LDA run on Ag-Ni compound AgNi [Pm-3m, cubic] finished: average volume per atom = 13.0 A^3/atom
PET-OMat-S (machine-learned potential) run on Ru3Mn3NbTa2Ti3 [Cmm2, orthorhombic] finished: modulus of rigidity (Hill average) = 97.43 GPa, Young's modulus (Voigt–Reuss–Hill average) = 253.1 GPa, maximum zone-centre phonon frequency ω_max of the modelled cell = 323.3 1/cm, energy of mixing ΔE_mix (reference states: TiNbMnRu and TiTaMnRu, both in space group P4mm) = 0.821 meV atom⁻¹, VRH Poisson's ratio = 0.299, longitudinal sound velocity v_l (polycrystalline) = 5.789 km s⁻¹
MACE-MPA-0 (machine-learned potential) run on magnesium indium niobium oxide (Mg2InNbO6) [R3, rhombohedral], on the lattice of Mg2LaNbO6 finished: frequency of the lowest Γ-point optical mode (negative values denote imaginary frequencies) = 131.1 1/cm
RS-DDH run on wurtzite GaP finished: calculated direct band gap = 2.088 eV [expt.: GaP (P63mc): band gap = 2.19 eV (nanostructure, film, 10 K, photoluminescence excitation)]
r2SCAN+SOC run on V2RhGa [P4/mmm] finished: ΔE_f = -0.39 eV atom⁻¹
r²SCAN run on Pt2Ir2Sr4C3N [Fmmm, orthorhombic] finished: average volume per atom = 19.6 A^3/atom
PBEsol run on titanium tantalum carbide (Ti2Ta2C3) [C2/m, monoclinic] finished: mean density of states in a window of roughly ±0.2 eV centred on E_F = 0.316 states/eV per atom, modulus of rigidity (Hill average) = 150.1 GPa, Young's modulus (Voigt–Reuss–Hill average) = 371.5 GPa, VRH Poisson's ratio = 0.237, longitudinal sound velocity v_l (polycrystalline) = 6.633 km s⁻¹, transverse sound velocity v_t of the polycrystalline aggregate = 3.892 km s⁻¹
PBEsol run on barium palladium rhodium germanide (BaPdRhGe2) [I-4m2, tetragonal] finished: average volume per atom = 21.0 A^3/atom
TM run on zirconium tungsten silicide (Zr3WSi2) [Fmm2, orthorhombic] finished: average volume per atom = 17.5 A^3/atom
HSE06 run on In3GaAlAs5 [Cm], at 4 GPa finished: average volume per atom = 24.7 A^3/atom
PBEsol run on calcium gold aluminum germanide (Ca3AuAl3Ge2) [P-62m, hexagonal] (remark: doubtful) finished: e-ph resistivity at room temperature (I ∥ ab) = 40.11 μΩ cm, ρ_c (phonon-limited, 300 K) = 42.35 μΩ cm, electron-phonon coupling constant λ = 0.152, mean free path l_e of conduction electrons at room temperature = 16.37 nm
PBEsol run on GaInSbP [P4/nmm, tetragonal] finished: ΔE_f = 0.05 eV atom⁻¹